Task: estimate the DFT (LDA) result for LaCuGe2 (Cmcm, no. 63) (compare: elements).
Answer: volume in LDA 18.95 Å³ per atom and formation energy in LDA -0.678 eV per atom

Q: What does DFT (LDA) give for In2GeTe (I-42d, no. 122) (compare: mixture)?
A: The volume in LDA is 31.19 Å³ per atom and the formation energy in LDA is -0.104 eV per atom.

As measured, NdPt3 (Pm-3m) has a volume of 16.72 Å³/atom (diffraction).
Q: What does DFT (LDA) give for NdPt3 (Pm-3m) (compare: structure) (remark: 4f levels left out)?
A: The volume in LDA is 17.31 Å³ per atom and the formation energy in LDA is -0.834 eV per atom.

Task: estimate the DFT (LDA) result for Sr2Ag2Sn (C2/c, no. 15) (compare: mixture).
Answer: volume in LDA 25.65 Å³ per atom and formation energy in LDA -0.494 eV per atom